First-principles data

MgCdHg2S4 (Cm) | mTASK | calculated lowest direct bandgap 1.726 eV
NaAu3TiS4 (P-43m) | r2SCAN meta-GGA | calculated lowest direct bandgap 1.042 eV
GaAl3N4 (R3m), on the lattice of InAl3N4 | HSE06 hybrid DFT | calculated lowest direct bandgap 3.730 eV [measured: GaAl3N4 (alloy, P63mc): band gap = 5.2 eV (film, doped, 295 K, photoluminescence)]
Al3GaN2P2 (Pm, No. 6), +1.5% uniaxial strain along [001] | revM06 | calculated lowest direct bandgap 3.094 eV
Hg2Cd3S4Te (Imm2, No. 44), at 4 GPa | r²SCAN+D4 | calculated lowest direct bandgap 0.444 eV
TlBiCl6 (P312), on the lattice of InBiCl6 | MN12-SX | calculated lowest direct bandgap 3.431 eV
MgSrO2 (P4/nmm, No. 129), on the lattice of BaMgO2 | HSE06 hybrid DFT | calculated lowest direct bandgap 4.344 eV
rhombohedral boron nitride, at 4.5 GPa | rev-vdW-DF2 | calculated lowest direct bandgap 4.754 eV [measured: BN (hexagonal (layered), P63/mmc): smallest direct gap = 6.42 eV (film, 300 K, photocurrent excitation spectroscopy)]
magnesium acetylide (P42/mnm, No. 136) | M06-2X | calculated lowest direct bandgap 6.752 eV
AgAlTe2 (I-42d), -1.6% biaxial strain in the (110) plane | LMBJ | calculated lowest direct bandgap 2.033 eV [measured: unstrained AgAlTe2 (chalcopyrite, I-42d): band gap = 2.27 eV (direct)]
bismuth dioxide (C2/c, No. 15) | r²SCAN+rVV10 | calculated lowest direct bandgap 1.726 eV [measured: optical gap = 2.0 eV (at an unstated temperature)]
ZrSi2C3 (Pmm2, No. 25) | HSE06 hybrid DFT | calculated lowest direct bandgap 1.612 eV